CuGeO3 (Pnma) / DFT (r2SCAN) / volume per atom: 10.7 Å³/atom [experiment: CuGeO3 (Pmma): volume = 11.98 Å³/atom (diffraction)]
orthorhombic CrVO4 (Cmcm) / r2SCAN+rVV10 / maximum atomic magnetic moment μ_max: 2.33 Bohr magnetons / magnetic polarization J: 0.00 T / E(lowest non-FM order) − E(FM): -19 meV per magnetic atom [experiment: ordered moment = 2.1 μB (for Cr, 4.2 K)]
β-KSiH3 / DFT (PBE) / volume per atom: 16.6 Å³/atom [experiment: volume = 16.26 Å³/atom (diffraction)]
Pb2CdF6 (P-62m) / a fit to the RPA's screening (on r2SCAN's bands) / screening parameter: 1.38 Å⁻¹